Simulation summary

1. monoclinic BeAl$_{2}$SiN$_{4}$ (#7): HSE06 calculated energy gap 6.42 eV
2. monoclinic CdSbP (#5): r2SCAN+rVV10 formation energy -0.05 eV atom⁻¹
3. monoclinic Cu$_{2}$ZnSiSeS$_{3}$ (#8): r²SCAN modulus of elasticity in shear 36 GPa, elastic modulus 96 GPa
4. trigonal HfZrN (#156): r²SCAN maximum local magnetic moment 0.04 μB, magnetization 0.05 T, magnitude of the spin polarisation of the Fermi-level density of states 14 %
5. trigonal K$_{2}$SnAs$_{2}$Se$_{6}$ (#147): r2SCAN+rVV10 D$_{calc}$ 4.31 g/cm³, energy relative to competing phases -18 meV per atom, cohesive energy 3.17 eV atom⁻¹
6. frankdicksonite (barium difluoride): r2SCAN+rVV10 atomic volume 19.5 A^3/atom [observed: volume 19.86 Å³/atom (diffraction)]
7. rhombohedral Ca$_{2}$YBiO$_{6}$ (#146): HSE06 calculated energy gap 3.81 eV
8. monoclinic WTeSe (#12): r2SCAN+rVV10 D$_{calc}$ 9.03 g/cm³, energy relative to competing phases 16 meV per atom, cohesive energy 4.88 eV atom⁻¹, Fermi-level density of states 0.23 per eV per atom